formula & symmetry & system & theory & remark & result & expt. \\
\hline
PbSiSb2 & R3m & - & optB88-vdW & - & calculated bandgap energy 0.00 eV & - \\
Hf (hafnium) & Im-3m & - & DFT (PBEsol) & - & mass per unit volume 13.87 g cm⁻³; average distance from each atom to its closest neighbor 3.028 Å; lattice constant a 3.496 Å; mean distance between the hafnium site and the 8 closest atoms 3.028 Å & density 12.61 g/cm³ (bcc, 2273 K), a = 3.61 Å (β, bcc, above 1743 C) \\
MgZnO2 & P3m1 & +1.6% uniaxial strain along [0001] & DFT (PBE) & - & mean transverse normal strain -0.471 % & - \\
Sc2CoFeO6 & R3 & - & DFT (PBE) & - & mass per unit volume 4.919 g cm⁻³; average distance from each atom to its closest neighbor 1.961 Å; lattice constant a 5.105 Å; c-axis length 13.49 Å; mean distance between the cobalt site and the 6 closest atoms 1.974 Å & - \\
LiNa2CuS2 & P-6m2 & - & DFT-LDA & - & calculated direct band gap 0.843 eV & - \\
NbTa2 & P-3m1 & on the lattice of NbW2 & DFT (PBE) & doubtful & Fermi velocity averaged over the Fermi surface 4.118 10⁵ m/s & - \\
GeSi5C6 & P31m & on the lattice of SnSi5C6 & PBE0@PBE & - & calculated bandgap energy 3.95 eV & - \\
Sr2MgWO6 (strontium magnesium tungstate) & I4/m & - & DFT-LDA & - & mean atomic volume 12.0 Å3/atom & - \\
MgIr2O4 & Fd-3m & +2% biaxial strain in the (001) plane & DFT (PBEsol) & - & lowest zone-center optical phonon frequency (negative if imaginary) 125.6 1/cm & - \\
SnSi5Ge6 & P-4m2 & +1.12% shear strain between [110] and [001] & DFT (PBE) & doubtful & electron effective mass 0.29 m0 & - \\
HgZnTe2 & R-3m & on the lattice of CdZnTe2 & r2SCAN meta-GGA & - & average distance from each atom to its closest neighbor 2.908 Å; mean distance between the mercury site and the 6 closest atoms 3.057 Å & - \\
TaV2N3 & I4/mmm & - & r2SCAN meta-GGA & - & E_f -1.13 eV per atom & - \\
Sn5Ge11 & Pmm2 & -0.75% biaxial strain in the (010) plane & GFN1-xTB (tight binding) & - & strain energy Es 0.886 meV/atom; average in-plane normal stress (+ tensile, − compressive) -0.749 GPa & - \\
ferroelectric lithium tantalate & R3c & - & r2SCAN meta-GGA & - & lattice constant a 5.137 Å; c-axis length 13.80 Å; mass per unit volume 7.453 g cm⁻³; average distance from each atom to its closest neighbor 1.936 Å & a = 5.155, c = 13.784 Å (undoped, melt Li/Ta 0.951, powder X-ray diffraction), density 7.45 g/cm³ (trigonal, single crystal, 298 K) \\
InGa2P2Sb & P3m1 & - & PBE+D3 & - & density of states within about 0.2 eV of the Fermi energy 0.143 states/eV per atom & - \\
Sr2ScNbO6 & Amm2 & +3% biaxial strain in the (010) plane & DFT (PBEsol) & - & strain energy Es 17.95 meV/atom; average in-plane normal stress (+ tensile, − compressive) 6.967 GPa & - \\
CdZnSe2 & R-3m & - & DFT (PBEsol) & - & Fermi velocity averaged over the Fermi surface 4.123 10⁵ m/s & - \\
vacancy-ordered double perovskite cesium hexabromostannate & Fm-3m & - & DFT-LDA & - & mean atomic volume 32.1 Å3/atom & - \\
CdHgSTe & R3m & - & PET-OMAD-S (machine-learned potential) & - & Hill-averaged shear modulus GH 12.69 GPa; Hill-averaged Young's modulus 34.86 GPa; elastic modulus C11 67.60 GPa; elastic modulus C12 34.99 GPa; elastic modulus C13 31.81 GPa; elastic modulus C33 81.25 GPa & - \\
Zr2Si & I4/mcm & - & DFT (PBEsol) & - & mass per unit volume 6.173 g cm⁻³; average distance from each atom to its closest neighbor 2.745 Å; lattice constant a 6.559 Å; c-axis length 5.266 Å; mean distance between the zirconium site and the 15 closest atoms 3.186 Å & density 5.99 g/cm³ (tetragonal, theoretical density), a = 6.612 Å (tetragonal) \\
wolframite-type scandium niobate & - & -1% biaxial strain in the (001) plane & r2SCAN meta-GGA & - & maximum first-shell bond length around oxygen 2.178 Å; (001) out-of-plane strain 0.836 % & - \\
NiAs-type molybdenum mononitride & P63/mmc & - & MS2 & - & calculated bandgap energy 0.00 eV & MoN (hexagonal, ordered, P63mc): band gap 0 eV (a metal, no gap) \\
CsAgO & I4/mmm & started as I4/m & DFT (PBE) & - & mean atomic volume 28.5 Å3/atom & volume 26.96 Å³/atom (diffraction) \\
Sn5Ge3 & Cm & - & r2SCAN meta-GGA & - & density of states within about 0.2 eV of the Fermi energy 0.035 states/eV per atom & - \\